Simulation summary

black orthorhombic cesium lead triiodide by HSE06+D3 => computed minimum direct energy gap 2.30 eV
NbRh3 (Pm-3m), on the r2SCAN structure by RPA => crystal cohesive energy 6.53 eV/atom
Pr3Ga3Ge2O10S3 (P-62c) by HSE06+D3 (remark: 4f levels left out) => computed electronic band gap 4.67 eV
BaCoF4 (Cmc21) by PBE => enthalpy of formation -2.81 eV/atom
spinel LiTi2O4 by LDA => enthalpy of formation -3.19 eV/atom
rock-salt SnTe (Fm-3m) by SCAN => mean atomic volume 31.9 Å3/atom; vs measured: volume = 31.11 Å³/atom (diffraction)
RuIn3 (P42/mnm), on the r2SCAN structure by PBE0 => computed minimum direct energy gap 1.68 eV
caesium sulfate (Pnma), geometry optimized with r2SCAN by diffusion Monte Carlo => crystal cohesive energy 4.24 eV/atom
hexagonal ReB2 (P63/mmc) by HSE06 => cell parameter a 2.889 Å, lattice constant c 7.444 Å; vs measured: a = 2.899, c = 7.493 Å (synchrotron powder XRD)
gillespite I (BaFeSi4O10) by HSEsol => cell parameter a 7.492 Å, lattice constant c 16.108 Å; vs measured: a = 7.495, c = 16.05 Å (gillespite, X-ray diffraction)
calcite-type cobalt carbonate by vdW-DF-cx => elastic stiffness coefficient c33 158 GPa, elastic stiffness coefficient c44 52.9 GPa, elastic stiffness coefficient c66 69.0 GPa
chromium(III) oxychloride (Pmmn) by HSEsol => mean atomic volume 16.5 Å3/atom